formula & space group & theory & result & experimental value \\
\hline
Lu$_2$BaS$_4$ & Pnma & r2SCAN & V/N 24.6 A^3/atom & volume 24.44 Å³/atom (293 K, diffraction) \\
ThCo$_2$Nd$_2$SrO$_8$ & P4/mmm & HSE06 & theoretical density 7.30 g cm⁻³; energy above the lowest-energy combination of other phases 41 meV atom⁻¹ & - \\